How well do first-principles methods describe K4HgAs2 (R-3m)?

Lattice constant c
- calculated, PBEsol: 27.71 Å
- expt.: 27.696 Å (diffraction)

Volume
- calculated, LDA: 34.88 Å³/atom
- calculated, PBEsol: 37.3 Å³/atom
- calculated, PBE: 39.28 Å³/atom
- calculated, PET-MAD-S 1.6 (machine-learned potential): 38.11 Å³/atom
- calculated, HSE06: 38.75 Å³/atom
- calculated, HSE06+D3: 35.65 Å³/atom
- calculated, r2SCAN: 38.07 Å³/atom
- calculated, r2SCAN+rVV10: 37.18 Å³/atom
- calculated, revPBE: 39.34 Å³/atom
- calculated, AM05: 37.83 Å³/atom
- calculated, PET-MAD-S 1.6+D3(BJ) (machine-learned potential): 37 Å³/atom
- calculated, PBE+D3: 38.53 Å³/atom
- expt.: 37.93 Å³/atom (diffraction)

Lattice constant a
- calculated, PBEsol: 5.713 Å
- expt.: 5.763 Å (diffraction)